Within DFT (r2SCAN), Al2SiO2N2 (Pm, #6) is found to have a cell volume per atom of 11.2 Å^3/atom.
Within DFT (r2SCAN), Ba2Cu2CoO2S2 (I4/mmm) is found to have a cell volume per atom of 17.3 Å^3/atom.
CaSr3SiI4 (C2/m, #12) was studied in r²SCAN+rVV10, where its cell volume per atom equals 39.5 Å^3/atom.
Within r²SCAN+rVV10, MoSBr (F-43m, #216) is found to have a cell volume per atom of 20.6 Å^3/atom.
CaMnInO4 (calcium manganese indium oxide) (C2, #5) was studied in r²SCAN+U+rVV10, where its cell volume per atom equals 11.7 Å^3/atom.
Within DFT (r2SCAN), ScCrP (Pnma) is found to have a cell volume per atom of 15.4 Å^3/atom.
KMnCr2Te3 (potassium manganese chromium telluride) (P2_1/m, #11) was studied in DFT (PBE), where its cell volume per atom equals 25.2 Å^3/atom.
Within DFT (PBEsol), BaCuO2 (Pnma) is found to have a cell volume per atom of 15.7 Å^3/atom.
Within hybrid DFT (HSE06), Ca(BH4)2 (P41212) is found to have a cell volume per atom of 12.0 Å^3/atom.
Within DFT (PBE), Ti9O (titanium oxide) (C2/m, #12) is found to have a cell volume per atom of 15.8 Å^3/atom.
Within PBE+U, RbCrCl3 (rubidium chromium chloride) (P3_121, #152) is found to have a cell volume per atom of 26.9 Å^3/atom.
Within HSEsol, thallium calcium bromide (Cmcm, #63) is found to have a cell volume per atom of 31.7 Å^3/atom.
Within r²SCAN+rVV10, Ba2Si5Se12 (P1, #1) is found to have a cell volume per atom of 26.4 Å^3/atom.
Within r²SCAN+rVV10, HgFe2Se4 (mercury iron selenide) (Pc, #7) is found to have a cell volume per atom of 24.7 Å^3/atom.
Within r²SCAN+rVV10, Na3La3Mo20S46 (sodium lanthanum molybdenum sulfide) (P1, #1) is found to have a cell volume per atom of 19.3 Å^3/atom.
lead tetrachloride (R-3m, #166) was studied in DFT (PBE), where its cell volume per atom equals 39.2 Å^3/atom. As measured, PbCl4 (C2/c) has a volume of 30.40 Å³/atom (150 K, diffraction).